Simulation summary

PBEsol+DMFT run on Mn2CoGe (F-43m, No. 216), tantalum replacing cobalt, substituted fraction x = 1/8 finished: max. long-lived d moment (PM state) = 3.348 μ_B, maximum short-time (τ = 0) d-shell moment = 3.543 μ_B
DFT-r2SCAN run on NaC2O2 (P21/c, No. 14), calcium replacing sodium, substituted fraction x = 1/8 finished: lattice parameter along the a axis = 3.498 Å, lattice parameter b = 6.753 Å, lattice parameter c = 10.16 Å, average distance from the impurity site to the 5 nearest atoms = 2.343 Å, change in average atomic volume = -0.891 %
HISS run on (100) B2NP surface (Pmn21, No. 31), t_film = 10.0 Å finished: conduction band minimum below the vacuum level = 3.61 eV
HSEsol run on (0001) MgNi2Cu3 surface (R-3m, No. 166), t_film = 12.5 Å finished: calculated E_gap = 0.00 eV
DFT-HSE06 run on SrCuF4 (I4/mcm, No. 140), manganese replacing copper, substituted fraction x = 1/4 finished: calculated electronic gap between occupied and empty levels = 2.809 eV, total spin magnetic moment of the cell = 8 μ_B, maximum local spin moment = 4.630 μ_B
HISS run on SiP (R-3m), sheet, 3 layers finished: valence band maximum below the vacuum level = 5.93 eV
DFT (LDA) run on Cs2TiF4Cl2 (C2/m) (remark: doubtful) finished: harmonic mean of the directional hole effective masses = 3.781 m_0
DFT-HSE06 run on (010) BeHgZnTe3 surface (Imm2, No. 44), t_film = 6.4 Å finished: conduction band minimum below the vacuum level = 3.61 eV
DFT (LDA) run on two-layer pseudowollastonite (calcium metasilicate) (C2/c, No. 15) (remark: doubtful: it includes the strain energy of another functional's geometry) finished: formation energy = -3.46 eV per atom [measured: formation enthalpy -377.4 kcal/mol (α (pseudowollastonite), 298 K)]
r2SCAN+rVV10 run on Ti2CrIr2CoGa2 (P-4m2, No. 115), copper replacing chromium, substituted fraction x = 1/4 finished: substitution energy = -0.38 eV
PBEsol+D3 run on CsSn2Br5 (Fmmm, No. 69), neutral interstitial bromine, 32-site supercell, all Δμ = 0 relative to the elemental phases (remark: doubtful: it includes the strain energy of another functional's geometry) finished: E_form = -0.09 eV
DFT-HSE06 run on ordered Ga0.125Al0.875P0.375As0.625 (Pm, No. 6), cadmium replacing aluminum (site 6 of 7), substituted fraction x = 1/14 finished: calculated widest gap in the density of states around EF = 1.650 eV, calculated electronic gap between occupied and empty levels = 0.000 eV
DFT-HSE06 run on (010) Sc3Ta2NbC6 surface (C2/m, No. 12), t_film = 4.8 Å finished: density of states N(E) averaged over approximately EF ± 0.2 eV = 0.302 states/eV per atom
DFT-r2SCAN run on NbRh8 (I4/mmm, No. 139) finished: average volume per atom = 14.1 A^3/atom
DFT-HSE06 run on NaScIn2Cl6 (R3, No. 146) finished: calculated widest gap in the density of states around EF = 4.282 eV, calculated electronic gap between occupied and empty levels = 4.282 eV
MACE-MPA-0 (machine-learned potential) run on (001) RuAl2 surface (I4/mmm, No. 139), t_film = 12.6 Å finished: surface formation energy = 1.58 J m⁻²
DFT-HSE06 run on Ca2CuO3 (dicalcium cuprate) (Immm, No. 71) finished: calculated E_gap = 0.00 eV [measured: band gap 1.7 eV (electron spectroscopy)]
r2SCAN+D3(BJ) run on Ba2Ta2O7 (Cmcm, No. 63), strontium replacing barium (12-fold site), substituted fraction x = 1/8 finished: substitution energy = -0.06 eV
PET-OMAD-S (machine-learned potential) run on RbCl3 (R-3m, No. 166) finished: formation energy = -1.06 eV per atom
rev-vdW-DF2 run on spinel magnesium scandium selenide (Fd-3m, No. 227) finished: formation energy = -1.62 eV per atom
OFR2 run on Au3Ag7Ga (P3, No. 143), cadmium replacing silver (next to 7 Ag, 2 Au and 2 Ga), substituted fraction x = 1/21 finished: density of states N(E) averaged over approximately EF ± 0.4 eV = 0.300 states/eV per atom
DFT-PBEsol run on YRuIrB2 (I-4m2, No. 119), silver replacing ruthenium, substituted fraction x = 1/5 finished: density of states N(E) averaged over approximately EF ± 0.4 eV = 0.344 states/eV per atom
MEAM (force field) run on Cr2CoNi5 (I4/mmm, No. 139) finished: Hill shear modulus = 78.58 GPa, Hill Young's modulus EH = 208.3 GPa, maximum phonon frequency at Γ (simulation cell) = 277.7 cm⁻¹, mixing enthalpy with respect to Pm-3m CrNi3 and Pm-3m CrCo3 = -3.021 meV per atom, polycrystalline Poisson's ratio ν (Hill average) = 0.325, vL (polycrystal) = 5.968 km/s
DFT-PBEsol run on ScZr2Al (P4/mmm, No. 123), neutral zirconium vacancy, 32-site supercell, all Δμ = 0 relative to the elemental phases finished: E_form = 2.08 eV